LiYTe2 (I4_1/amd) by mBEEF → volume 29 Å³ per atom
BaCu2TiTe3Se (P1) by r2SCAN → volume 30 Å³ per atom
Lu2PbI2 (R-3m), -2.25% biaxial strain in the (0001) plane by r2SCAN+D3(BJ) → volume 33 Å³ per atom
AuPS2 (Pm), -1% (100) biaxial strain by HSE06+D3 → volume 23 Å³ per atom
MgAgScTe3 (Cm) by r2SCAN → volume 34 Å³ per atom
Hf3S5Te (P3m1) by r2SCAN+rVV10 → volume 24 Å³ per atom
NiAs-type niobium monosulfide (P6_3/mmc), +3% (10-10) biaxial strain by r2SCAN → volume 16 Å³ per atom; vs experimental value: unstrained NbS (P63/mmc): volume = 15.42 Å³/atom (diffraction)
θ-manganese mononitride, uniaxial strain ε = -1.5% along [110] by r2SCAN → volume 9 Å³ per atom
CdCN2 (R-3m) by r2SCAN → volume 13 Å³ per atom; vs experimental value: volume = 13.10 Å³/atom (diffraction)
Mg3AlGaSe6 (R3m), uniaxial strain ε = +3% along [1-100] by PET-OMAD-S+D3(BJ) (machine-learned potential) → volume 24 Å³ per atom
ruthenium aluminide (P4/mmm) by LDA → volume 13 Å³ per atom; vs experimental value: RuAl (Pm-3m): volume = 13.39 Å³/atom (diffraction)
ordered Sc0.5In0.25Ga0.25N (Pm) by HSE06 → volume 14 Å³ per atom
Pb4GeS4Se (R3m) by PBEsol → volume 25 Å³ per atom
Cu2SiSTeSe (P21) by PET-MAD-S 1.6 (machine-learned potential) → volume 21 Å³ per atom
VIr2Zn (P4/mmm) by AM05 → volume 13 Å³ per atom
Cu3SbTe2S2 (Cmm2) by WC (remark: doubtful: it relaxed to a cell whose proportions differ from the given one's by over 8%) → volume 23 Å³ per atom
ScGa4AlP6 (P3m1) by OFR2 → volume 21 Å³ per atom
ordered CdS0.8Se0.2 (Cm), uniaxial strain ε = +1.5% along [010] by r2SCAN → volume 26 Å³ per atom
MnNi5 (Cmmm) by HISS (remark: doubtful) → volume 13 Å³ per atom
V2O5 (P-1) by HSE06 (remark: doubtful: it relaxed to a cell whose proportions differ from the given one's by over 8%) → volume 14 Å³ per atom; vs experimental value: V2O5 (Pmmn): volume = 12.65 Å³/atom (diffraction)
W2CuPt (P4/mmm) by PET-MAD-S 1.6 (machine-learned potential) → volume 15 Å³ per atom
ordered Ga0.5Al0.5Te0.5S0.5 (P3m1) by r2SCAN+rVV10 → volume 26 Å³ per atom
HfIr2Ga (I4/mmm), -2.4% (001) biaxial strain by HSE03+SOC → volume 15 Å³ per atom
MnIn12 (Im-3) by SevenNet-l3i5 (machine-learned potential) → volume 26 Å³ per atom